Simulation summary

r²SCAN+rVV10 predicts that Sr2Al4PoTe7 (space group C2) has a volume of 33.4 Å³ per atom.
HSE06+D3 gives Mg5TeSe3S (space group R3m, #160) a volume of 19.8 Å³ per atom.
r²SCAN+rVV10 predicts that CaO2 (space group I4/mcm, #140) has a volume of 11.3 Å³ per atom.
r²SCAN+rVV10 predicts that NaLiPbPt2Ir4B7N7Te12 (space group P3) has a volume of 19.8 Å³ per atom.
r²SCAN gives Nb4Cu2O11 (space group C2/c, #15) a volume of 12.4 Å³ per atom.
Experimentally, Cs3TaS4 (Pnma) has a volume of 35.46 Å³/atom (153 K, diffraction). r²SCAN+rVV10 predicts that Cs3TaS4 (space group Pnma) has a volume of 35.3 Å³ per atom.
r²SCAN predicts that Bi7Y8Te9 (space group P-4m2, #115) has a volume of 29.9 Å³ per atom.
Experiment gives NiSO4 (Cmcm) a volume of 10.68 Å³/atom (diffraction). r²SCAN predicts that NiSO4 (space group Cmcm) has a volume of 10.6 Å³ per atom.
r²SCAN gives AlRb2BO4 (space group F-43m, #216) a volume of 13.0 Å³ per atom.
r²SCAN+rVV10 predicts that IrN6F (space group Pnma) has a volume of 16.3 Å³ per atom.
r²SCAN predicts that ScCeLaPN5 (space group Fmmm, #69) has a volume of 12.4 Å³ per atom.
r²SCAN+rVV10 gives GdYBi16As6Te18 (space group P1) a volume of 33.1 Å³ per atom.
Experimentally, CuMgSb (F-43m) has a volume of 19.55 Å³/atom (diffraction). r²SCAN gives half-Heusler CuMgSb a volume of 19.7 Å³ per atom.
r²SCAN predicts that Cd2HoNaO4 (space group Cmmm, #65) has a volume of 13.2 Å³ per atom.
In experiments on MnLiPO4 (Pnma), the volume is 10.81 Å³/atom (diffraction). r²SCAN+U predicts that MnLiPO4 (space group Cmcm, #63) has a volume of 10.4 Å³ per atom.
r²SCAN predicts that Ir3ErB (space group Pm-3m, #221) has a volume of 14.6 Å³ per atom.